Computed values

Calculations on tetragonal GeTi2 in I4/mcm, #140 with PBEsol yield a ρλ along the c-axis of 10.82 10⁻¹⁶ Ω m² and a ΔE relative to P-62m of 55.15 meV/atom.
Calculations on MgGeP2 in I-42d with SG4 yield a formation enthalpy of -0.25 eV atom⁻¹.
Calculations on tetragonal Al5NbRh4 in P4/mmm, #123 with r2SCAN yield a density of states within about 0.2 eV of the Fermi energy of 0.288 states/eV per atom.
With LAK, we obtain for orthorhombic N2SiSr in Cmce, #64 (remark: doubtful: it includes the strain energy of another functional's geometry) a formation enthalpy of -1.36 eV atom⁻¹.
With PBEsol+D4+SOC, we obtain for rhombohedral AgK4RbSb2 in R-3m, #166 a hole effective mass (harmonic mean over directions) of 0.704 mₑ, a VRH shear modulus G of 6.30 GPa, a Hill-averaged Young's modulus of 16.88 GPa, a stiffness matrix element C11 of 33.63 GPa and a stiffness matrix element C12 of 13.20 GPa.
Calculations on tetragonal Mg3Se4Zn in P4/mmm, #123 with SevenNet-l3i5 (machine-learned potential) yield a volume of 20.6 Å³ per atom.
Calculations on Na2InBi in Cmcm with r2SCAN yield a volume of 29.3 Å³ per atom.
Calculations on monoclinic FN2Sr2 in C2/c, #15 with r²SCAN+D3(BJ)+SOC yield a formation enthalpy of -1.74 eV atom⁻¹.
Calculations on trigonal HgSSe2Zn2 in P3m1, #156 with PBEsol yield a formation enthalpy of -0.52 eV atom⁻¹.
Calculations on C15 ZrCo2 in Fd-3m (+1.6% uniaxial strain along [001]) with PBEsol yield a volume of 13.2 Å³ per atom. Experimentally, unstrained ZrCo2 (Fd-3m) has a volume of 13.89 Å³/atom (diffraction).
With N12, we obtain for monoclinic Lu2NbSe8Ta in C2, #5 a density of states within about 0.4 eV of the Fermi energy of 0.144 states/eV per atom and a mixing enthalpy with respect to C2/c LuNbSe4 and C2/c LuTaSe4 of -0.203 meV/atom.
With HISS, we obtain for orthorhombic Ge2Pb3Sn5 in Imm2, #44 a calculated electronic band gap of 0.00 eV.
With MS-B86bl, we obtain for orthorhombic AuCdSr2 in Amm2, #38 a calculated electronic band gap of 0.00 eV.
Calculations on FeNbSb half-Heusler (under biaxial strain of -1% in the (001) plane) with r2SCAN yield a density ρ of 8.771 g/cm3, a mean nearest-neighbour (NN) spacing of 2.553 Å, a distance from niobium to the closest atom in its first coordination shell of 2.553 Å, a longest Nb bond length in the first coordination shell of 2.553 Å and a (001) out-of-plane strain of 0.594 %.
With DD-r²SCANH, we obtain for tetragonal AsLiSr in P4/nmm, #129 a calculated electronic band gap of 1.65 eV.
With PBEsol, we obtain for orthorhombic InLiSSe in I2_12_12_1, #24 (uniaxially strained by +3% along [100]) a lowest ω_opt(Γ) (< 0 if imaginary) of 71.43 cm⁻¹, a mean electronic dielectric constant ε∞ of 5.595 and an orientationally averaged refractive index in the long-wavelength limit of 2.365.
Calculations on tetragonal GeS2 in I-42d, #122 ((001) in-plane biaxial strain of +3%, no out-of-plane cell relaxation) with r2SCAN (remark: without LO-TO splitting) yield an ω_max(Γ) of 394 cm⁻¹.
Calculations on hexagonal MoS4W in P-6m2, #187 (uniaxially strained by -1% along [11-20]) with r²SCAN+D3(BJ) yield a calculated lowest direct bandgap of 1.627 eV. In experiments on unstrained MoS4W (alloy, P63/mmc), the smallest direct gap is 1.85 eV (photoluminescence).
Calculations on monoclinic N2OSiZr in Cc, #9 with r2SCAN yield an average distance from the Zr site to its 4 nearest neighbors of 2.078 Å.
With rVV10, we obtain for monoclinic Cu2S3TeV in Cm, #8 (under biaxial strain of -0.75% in the (001) plane) (remark: without LO-TO splitting) an ω_max(Γ) of 448 cm⁻¹.
With r2SCAN, we obtain for monoclinic AuCl2HRb4 in P2/m, #10 (using the Cs4AuHCl2 cell parameters) a calculated lowest direct bandgap of 2.676 eV.
Calculations on tetragonal F2FeO2Sr2 in I4/mmm, #139 with HSE06 yield a magnetic moment of 0.57 Bohr magnetons per atom.
With LDA, we obtain for monoclinic CsK3Se4Zn2 in Cm, #8 a formation enthalpy of -1.05 eV atom⁻¹.
Calculations on orthorhombic RhV in Cmmm, #65 with AM05 yield a volume of 13.1 Å³ per atom. In the lab, RhV (P4/mmm) shows a volume of 13.58 Å³/atom (diffraction).
Calculations on LuCuIn3 in I4mm with r²SCAN+SOC yield a volume of 22.2 Å³ per atom.
With r2SCAN, we obtain for CaCu in Pm-3m a density of states within about 0.2 eV of the Fermi energy of 0.720 states/eV per atom, an average vF of 6.386 10⁵ m/s, a free-carrier plasma energy averaged over all directions of 6.548 eV and a ρ × λ (directional average) of 8.766 10⁻¹⁶ Ω m².
Calculations on hexagonal CMo2Ta in P6_3/mmc, #194 with SCAN yield a density of states within about 0.2 eV of the Fermi energy of 0.711 states/eV per atom.
Calculations on tetragonal AuGa2Zr in P4/mmm, #123 (pressure: 1.5 GPa) with r²SCAN+SOC yield a calculated electronic band gap of 0.00 eV.
With MACE-MPA-0 (machine-learned potential), we obtain for tetragonal HfS in I4_1md, #109 a volume of 17.3 Å³ per atom.
With PBEsol, we obtain for RbCs2TeH in P4/mmm an effective mass of electrons of 0.41 mₑ.
With r2SCAN, we obtain for orthorhombic HfPtSi in Imm2, #44 a density ρ of 13.51 g/cm3, a mean nearest-neighbour (NN) spacing of 2.552 Å, a unit cell dimension a of 4.069 Å, a b lattice parameter of 6.727 Å, a c of 7.213 Å and a minimum nearest-neighbour distance for Pt of 2.392 Å.
With PBEsol, we obtain for wurtzite MgTe in P63mc (-3% uniaxial strain along [11-20]) a static relative permittivity of 7.9. Experiment gives unstrained MgTe (β, wurtzite, P63mc) a static permittivity of 6.1.